First-principles data

Ta2AsP (Imm2), Hf substituting for Ta (next to 2 As and 4 P), 5.56% Hf / vdW-DF-C09 / density of states within about 0.4 eV of the Fermi energy 0.228 states/eV per atom
1T-TaS2 (P-3m1), sheet, 3 layers / PBE / WF 5.10 eV; vs experiment: TaS2 (P-3m1): work function 5.2 eV
Ti2Sn2S7Se (P3m1), neutral titanium-on-tin antisite defect (site 1 of 2), 36-atom supercell, elemental reference states / LDA (remark: doubtful: it includes the strain energy of another functional's geometry) / E_f -2.17 eV
Zr3SnSi4S2O14 (Pm) / r2SCAN / conduction-band effective mass 0.84 m_0
Janus SnSSe, arsenic-on-selenium substitution, 11.1% As doping / rev-vdW-DF2 / total magnetization of the cell 0.993 μB / maximum atom-resolved spin moment 0.165 μB
ZrSnSe4 (P2/m), Sb substituting for Se (next to 2 Sn and 1 Zr), 1 in 16 / PBE+D3(BJ) / substitution energy 1.20 eV
IrPt3Ge2Si2 (Pm) / PBE / ΔE_f -0.57 eV per atom
BeZn2S2Se (Imm2), (010) surface, 11.1 Å film / PBEsol / EA 3.23 eV
LaIn2Ga4 (Cmm2) / LDA / computed E_gap 0.00 eV
(11-20) Sn2GeSi surface (R3m), H-terminated 4.2 Å slab / PBE+D3(BJ) / EA 3.01 eV
GeSi2C2Sn (I-4m2), neutral Si vacancy, 30-atom cell, from the pure elements / PBEsol / E_f 0.44 eV
W2Mo2S5Se3 (P3m1), neutral Mo vacancy (site 1 of 2), 36-atom cell / PBE+D3(BJ) (remark: doubtful: the moment doesn't fit the electron count, so bands are partly filled on this k-mesh) / total magnetization of the cell 1.15 μB / maximum atom-resolved spin moment 0.112 μB
wurtzite aluminum monophosphide (P63mc) / PBEsol / volume 20.5 Å^3/atom
Laves phase CsBi2 (Fd-3m), neutral bismuth self-interstitial, supercell of 24 atoms / WC (remark: doubtful) / density of states within about 0.4 eV of the Fermi energy 0.449 states/eV per atom
BeGeAs2 (R3m) / LDA / a-axis length 3.792 Å / length of lattice vector c 18.48 Å
(11-20) Co3Ge2 surface (P-6m2), t_film = 3.9 Å / PBEsol / γ_surf 1.62 J/m^2